First-principles data

Task: estimate the PBEsol result for O3-sodium titanium disulfide.
Answer: volume 17.5 Å³ per atom
Measurements on NaTiS2 (R-3m) find a volume of 17.87 Å³/atom (diffraction).

Q: What does PBEsol give for Sn$_{3}$Si$_{3}$N$_{8}$ in Imm2, no. 44?
A: The volume is 10.7 Å³ per atom.

Q: What does HSE06 give for antifluorite diberyllium carbide?
A: The volume is 6.7 Å³ per atom.
In the lab, it shows a volume of 6.77 Å³/atom (diffraction).

Q: What does PBEsol give for KCl$_{2}$ in P-1, no. 2?
A: The volume is 31.3 Å³ per atom.

Q: What does SevenNet-l3i5 (machine-learned potential) give for Cs$_{2}$NaTiF$_{6}$ in Fm-3m, no. 225?
A: The volume is 17.6 Å³ per atom.
In experiments on Cs2NaTiF6 (P-3m1), the volume is 17.47 Å³/atom (diffraction).

Task: estimate the BLYP result for Ag$_{4}$Al$_{3}$ in I4/mmm, no. 139.
Answer: volume 18.2 Å³ per atom

Q: What does PET-OMat-S (machine-learned potential) give for IrRhPd in P-3m1, no. 164?
A: The volume is 14.6 Å³ per atom.

Q: What does PBEsol give for Ti$_{6}$RuCu$_{5}$ in Cmm2, no. 35?
A: The volume is 13.9 Å³ per atom.

Task: estimate the PBEsol result for Li$_{2}$BaSiSTe$_{2}$Se in Cm, no. 8.
Answer: volume 26.2 Å³ per atom

Q: What does PBEsol give for Ba2CoNaN in P4/mmm?
A: The volume is 24.1 Å³ per atom.

Q: What does MACE-MPA-0 (machine-learned potential) give for Pd$_{3}$Sn$_{4}$ in P-1, no. 2?
A: The volume is 21.2 Å³ per atom.

Task: estimate the r²SCAN+SOC result for scandium monogermanide (ScGe) in Pnma, no. 62.
Answer: volume 19.0 Å³ per atom